Compound  Space group  Functional  Remark  Result  experimental value
Zr5In  Cmmm  r2SCAN  -  elastic constant (C44) 47.3 GPa; elastic constant (C55) 71.7 GPa; elastic constant (C66) 43.0 GPa  -
Sn4TeS3  Pm  r²SCAN+rVV10  -  elastic constant (C11) 36.6 GPa; elastic constant (C12) 30.2 GPa; elastic constant (C13) 17.0 GPa; elastic constant (C22) 76.8 GPa; elastic constant (C23) 16.0 GPa; elastic constant (C33) 52.5 GPa  -
Ca2Pt4AlSi3  P-4m2  r2SCAN  elastically unstable  elastic constant (C11) 181 GPa; elastic constant (C12) 81.8 GPa; elastic constant (C13) 124 GPa; elastic constant (C33) 209 GPa; elastic constant (C44) 58.7 GPa; elastic constant (C66) -3.8 GPa  -
MnCo2Pt8  C2/m  r2SCAN  -  elastic constant (C11) 330 GPa; elastic constant (C12) 194 GPa; elastic constant (C13) 149 GPa; elastic constant (C22) 288 GPa; elastic constant (C23) 192 GPa; elastic constant (C33) 343 GPa  -
V3NiAl  P2_1/m  r2SCAN  -  elastic constant (C44) 61.3 GPa; elastic constant (C55) 84.3 GPa; elastic constant (C66) 95.2 GPa; elastic constant (C15) -38.4 GPa; elastic constant (C25) 24.7 GPa; elastic constant (C35) 8.9 GPa  -
SrZnGa3  I-4m2  r2SCAN  -  elastic constant (C11) 106 GPa; elastic constant (C12) 27.0 GPa; elastic constant (C13) 39.2 GPa; elastic constant (C33) 115 GPa; elastic constant (C44) 43.7 GPa; elastic constant (C66) 37.9 GPa  -
NiFe2Se4  C2/m  r2SCAN  -  elastic constant (C46) 1.9 GPa  -
La4Bi2PTe  P2/m  r²SCAN+rVV10  -  elastic constant (C46) 20.5 GPa  -
InAl2B28  P1  r2SCAN  -  elastic constant (C11) 390 GPa; elastic constant (C12) 80.8 GPa; elastic constant (C13) 84.3 GPa; elastic constant (C22) 399 GPa; elastic constant (C23) 73.6 GPa; elastic constant (C33) 458 GPa  -
C12H12F4O8Zn  P-1  r²SCAN+rVV10  -  elastic constant (C44) 12.6 GPa; elastic constant (C55) 14.4 GPa; elastic constant (C66) 12.1 GPa; elastic constant (C14) 5.9 GPa; elastic constant (C15) -8.4 GPa; elastic constant (C16) -2.0 GPa  -
Ni2Sb3Te  Pm  r2SCAN  -  elastic constant (C46) -3.8 GPa  -
VMoNiIr  Pmmm  r2SCAN  -  elastic constant (C11) 348 GPa; elastic constant (C12) 254 GPa; elastic constant (C13) 204 GPa; elastic constant (C22) 383 GPa; elastic constant (C23) 200 GPa; elastic constant (C33) 459 GPa  -
Ta2NbO7F  Cmmm  r2SCAN  -  elastic constant (C11) 441 GPa; elastic constant (C12) 194 GPa; elastic constant (C13) 64.1 GPa; elastic constant (C22) 460 GPa; elastic constant (C23) 51.0 GPa; elastic constant (C33) 740 GPa  -
V5Mo2  C2/m  r2SCAN  -  elastic constant (C44) 43.4 GPa; elastic constant (C55) 49.2 GPa; elastic constant (C66) 79.8 GPa; elastic constant (C15) -13.7 GPa; elastic constant (C25) -9.7 GPa; elastic constant (C35) 25.8 GPa  -
BaIrZnIn  R3m  r2SCAN  -  elastic constant (C11) 96.3 GPa; elastic constant (C12) 62.6 GPa; elastic constant (C13) 40.2 GPa; elastic constant (C33) 64.6 GPa; elastic constant (C44) 17.3 GPa; elastic constant (C14) -4.6 GPa  -
dhcp Pr  P63/mmc  r2SCAN  -  elastic constant (C11) 54.3 GPa; elastic constant (C12) 24.6 GPa; elastic constant (C13) 16.1 GPa; elastic constant (C33) 61.0 GPa; elastic constant (C44) 14.3 GPa  C11 49.4 GPa (hexagonal, single crystal, 298 K), C12 23 GPa (hexagonal, single crystal, 298 K), C13 14.3 GPa (hexagonal, single crystal, 298 K), C33 57.4 GPa (295 K, measured values compiled by Hearmon), C44 13.6 GPa (295 K, measured values compiled by Hearmon)
ScCo3GeC  P6/mmm  r2SCAN  -  elastic constant (C11) 359 GPa; elastic constant (C12) 135 GPa; elastic constant (C13) 107 GPa; elastic constant (C33) 493 GPa; elastic constant (C44) 80.7 GPa  -
Ga8BiAs7  F-43m  r2SCAN  -  elastic constant (C11) 107 GPa; elastic constant (C12) 46.3 GPa; elastic constant (C44) 54.6 GPa  -
C25H25BrO5  P1  r²SCAN+rVV10  -  elastic constant (C44) 3.2 GPa; elastic constant (C55) 6.1 GPa; elastic constant (C66) 2.9 GPa; elastic constant (C14) 1.7 GPa; elastic constant (C15) 2.6 GPa; elastic constant (C16) 1.4 GPa  -
NbVO4  P2_1/c  r²SCAN+U  -  elastic constant (C11) 338 GPa; elastic constant (C12) 165 GPa; elastic constant (C13) 158 GPa; elastic constant (C22) 307 GPa; elastic constant (C23) 166 GPa; elastic constant (C33) 353 GPa  -
CoBi3  P21/c  r²SCAN+rVV10  -  elastic constant (C46) 7.0 GPa  -
Mg7Pd2In2  Immm  r2SCAN  -  elastic constant (C44) 35.2 GPa; elastic constant (C55) 46.5 GPa; elastic constant (C66) 25.2 GPa  -
C16H12N2O5Zn  P21  r²SCAN+rVV10  -  elastic constant (C46) -0.2 GPa  -
PtSb2  Pnnm  r2SCAN  -  elastic constant (C44) 43.0 GPa; elastic constant (C55) 70.4 GPa; elastic constant (C66) 80.3 GPa  -
PuCl4F  I4/m  r²SCAN+rVV10  -  elastic constant (C11) 14.2 GPa; elastic constant (C12) 6.8 GPa; elastic constant (C13) 8.4 GPa; elastic constant (C33) 128 GPa; elastic constant (C44) 9.9 GPa; elastic constant (C66) 8.7 GPa  -
Ta2O3(SeO3)2  P2_1/c  r2SCAN  -  elastic constant (C11) 112 GPa; elastic constant (C12) 42.7 GPa; elastic constant (C13) 41.4 GPa; elastic constant (C22) 94.6 GPa; elastic constant (C23) 51.0 GPa; elastic constant (C33) 113 GPa  -
Sc3SiN  Pm-3m  r2SCAN  -  elastic constant (C11) 267 GPa; elastic constant (C12) 54.2 GPa; elastic constant (C44) 83.1 GPa  -
C12H8CdI2N2  C2/c  r²SCAN+rVV10  -  elastic constant (C44) 3.7 GPa; elastic constant (C55) 8.0 GPa; elastic constant (C66) 1.0 GPa; elastic constant (C15) 2.1 GPa; elastic constant (C25) 2.2 GPa; elastic constant (C35) 2.2 GPa  -
LaPdZn  Pnma  r2SCAN  -  elastic constant (C44) 23.9 GPa; elastic constant (C55) 20.2 GPa; elastic constant (C66) 6.5 GPa  -
SrAu2Al2  I4/mmm  r2SCAN  -  elastic constant (C11) 118 GPa; elastic constant (C12) 30.6 GPa; elastic constant (C13) 64.7 GPa; elastic constant (C33) 103 GPa; elastic constant (C44) 16.1 GPa; elastic constant (C66) 19.6 GPa  -
Mg2Ag3Zn2  C2/m  r2SCAN  -  elastic constant (C44) 59.1 GPa; elastic constant (C55) 38.6 GPa; elastic constant (C66) 50.3 GPa; elastic constant (C15) 25.0 GPa; elastic constant (C25) 1.6 GPa; elastic constant (C35) -21.9 GPa  -
Hf4C3N  Pm-3m  r2SCAN  -  elastic constant (C11) 548 GPa; elastic constant (C12) 111 GPa; elastic constant (C44) 200 GPa  -